Computed values

compound & symmetry & expt. & method & volume [Å³/atom] \\
\hline
HfSnO4 & Pmma & - & vdW-DF-cx & 30.0 \\
TiCoSi & Pnma & - & GGA-PBEsol & 12.6 \\
ReO3-type AlF$_3$ & - & AlF3 (R-3c): volume 10.92 Å³/atom (diffraction) & SevenNet-l3i5 (machine-learned potential) & 12.0 \\
In$_2$GaAl$_3$P$_3$As$_3$ & Cm & - & r²SCAN & 23.3 \\